Simulation summary

We ran DFT (LDA) on yttrium nitride (Y3N2) (R-3m) (remark: without LO-TO splitting) and found that its highest phonon wavenumber at q = 0 (without LO–TO splitting) is 458 cm-1.
We ran DFT (PBEsol) on Mn3Rh (Pm-3m) (+0.75% biaxial strain in the (001) plane) (remark: doubtful) and found that its ρ is 9.561 g cm⁻³, its mean nearest-neighbour distance is 2.530 Å, its minimum distance from Mn to its nearest neighbors is 2.530 Å, its distance from Mn to its farthest first-shell neighbor is 2.549 Å and its εzz (z normal to the (001) plane) is 2.217 %.
When indium tin selenide (In2SnSe5) (P1) is calculated with DFT (PBEsol) (remark: without LO-TO splitting), the highest phonon wavenumber at q = 0 (without LO–TO splitting) is 247 cm-1.
We ran HISS on TiAu2 intermetallic (I4/mmm) (remark: without LO-TO splitting) and found that its highest phonon wavenumber at q = 0 (without LO–TO splitting) is 219 cm-1.
When Ti3Zn2NiInAl2 (Amm2) is calculated with DFT (PBEsol), the Debye temperature (elastic) is 451.3 K.
We ran r²SCANh on Cd2OS (P3m1) (at 1.5 GPa) and found that its calculated E_gap is 0.49 eV.
When strontium magnesium phosphide (SrMg5P4) (P-3m1) is calculated with r²SCAN+SOC, the calculated E_gap is 1.61 eV.
We ran vdW-DF on hcp titanium (+2.4% biaxial strain in the (10-10) plane, other dimensions held) (remark: without LO-TO splitting) and found that its highest phonon wavenumber at q = 0 (without LO–TO splitting) is 136 cm-1.
When Lu2OSeF2 (R-3m) is calculated with DFT (PBEsol), the E_f is -3.30 eV atom⁻¹.
We ran DFT (r2SCAN) on CsRbSn2O3 (R-3m) (at 3 GPa) and found that its relative volume change is -9.549 %.
We ran DFT (r2SCAN) on magnesium cadmium zinc sulfide (Mg2CdZn3S6) (P3m1) and found that its E_f is -1.01 eV atom⁻¹.
We ran Stillinger-Weber (force field) on ordered Zn0.5Cd0.5S0.25Se0.5Te0.25 (Amm2) and found that its arithmetic mean of the Voigt and Reuss shear moduli is 31.84 GPa, its Hill-averaged Young's modulus is 81.96 GPa, its Γ-point frequency of the computational cell's topmost phonon branch is 403.4 cm-1, its ΔE_mix vs. Amm2 Cd4SSe2Te and Amm2 Zn4SSe2Te is 17.39 meV per atom, its VRH Poisson's ratio is 0.287 and its longitudinal wave speed cL in a polycrystal is 4.441 km/s.
When PdAlTe4 (C2/m) is calculated with DFT (PBEsol) (remark: without LO-TO splitting), the highest phonon wavenumber at q = 0 (without LO–TO splitting) is 278 cm-1.
We ran r²SCAN+D3(BJ)-ATM on CsMg4SbBi2 (P4/mmm) (remark: doubtful) and found that its average electron effective mass is 0.35 m₀.
We ran BEEF-vdW on MgSc2CSn (P4/mmm) and found that its cell volume per atom is 18.3 Å3/atom.
We ran DFT (r2SCAN) on ordered CaS0.5Se0.5 (R-3m) (+0.75% biaxial strain in the (0001) plane) and found that its minimum optical phonon frequency ω_min at the Γ point (imaginary modes negative) is 148.6 cm-1, its κl,avg (300 K) is 9.407 W m-1 K-1, its basal-plane (⊥ c) lattice thermal conductivity at room temperature is 9.509 W m-1 K-1, its lattice thermal conductivity κL along c at room temperature is 9.202 W m-1 K-1 and its average lattice thermal conductivity of the isotopically pure crystal at room temperature is 9.968 W m-1 K-1.
When AgAlS2 (R-3m) (+2% biaxial strain in the (0001) plane) is calculated with PBEsol on HSE06 bands + SOC, the electron mobility (directional average, 300 K) is 234.2 cm² V⁻¹ s⁻¹, the electron mobility (strain-plane average, 300 K) is 231.6 cm² V⁻¹ s⁻¹, the out-of-plane component of the electron mobility μn under in-plane strain (300 K) is 239.6 cm² V⁻¹ s⁻¹, the hole mobility at room temperature averaged over x, y and z is 37.46 cm² V⁻¹ s⁻¹, the hole mobility at room temperature averaged over directions in the strained plane is 42.34 cm² V⁻¹ s⁻¹ and the hole mobility μh normal to the plane of strain at room temperature is 27.71 cm² V⁻¹ s⁻¹.
We ran DFT (PBEsol) on HfZr2SiC4 (P3m1) (+1.5% biaxial strain in the (11-20) plane, other dimensions held) and found that its calculated E_gap is 0.56 eV.
We ran hybrid DFT (HSE06) on potassium hexafluorotantalate (Fm-3m) and found that its cell volume per atom is 23.9 Å3/atom.
When WAl2 intermetallic (Cmcm) is calculated with DFT (r2SCAN), the cell parameter a is 3.708 Å, the b is 13.19 Å, the unit-cell parameter c is 3.679 Å, the ρ is 8.776 g cm⁻³ and the mean nearest-neighbour distance is 2.618 Å.
When Ti2Si3C5 (I-4m2) is calculated with BEEF-vdW, the cell volume per atom is 11.6 Å3/atom.
As measured, HfNi2Sn (Fm-3m) has a volume of 15.19 Å³/atom (diffraction). We ran DFT (r2SCAN) on L21 HfNi2Sn and found that its cell volume per atom is 15.1 Å3/atom.
When Ni2AuSn2 intermetallic (P3m1) (at 9 GPa) is calculated with hybrid DFT (HSE06), the calculated E_gap is 0.00 eV.
We ran hybrid DFT (HSE06) on TiPdZn2 intermetallic (F-43m) and found that its electronic DOS in a window of about ±0.2 eV centered on the Fermi energy is 0.358 states/eV per atom and its average Fermi velocity is 4.239 10⁵ m/s.